With r²SCAN, we obtain for Ca4Ni6WO16 (Fmm2) a maximum local spin moment of 1.840 Bohr magnetons.
With PBE+U, we obtain for MoW3Gd9P (P63/mmc) a maximum local spin moment of 7.100 Bohr magnetons.
Calculations on Cu3V3B (Fd-3m) with GGA-PBE yield a maximum local spin moment of 0.000 Bohr magnetons.
Calculations on CrAgSSe (R3m) (uniaxial strain ε = +1% along [0001]) with LDA+U yield a maximum local spin moment of 3.222 Bohr magnetons.
With PBE+U, we obtain for Co2Rb3CsO5 (C2/c) a maximum local spin moment of 2.880 Bohr magnetons.
With HSE, we obtain for Os2In2O7 (Fd-3m) a maximum local spin moment of 1.684 Bohr magnetons.
Experimentally, InCu4Mn (P63mc) has an ordered moment of 4.5 μB (for Mn, at 22 K, by neutron diffraction). With GGA-PBE, we obtain for InCu4Mn (P63mc) a maximum local spin moment of 3.950 Bohr magnetons.
With PBE+U, we obtain for Mn4O3F9 (C2) a maximum local spin moment of 3.850 Bohr magnetons.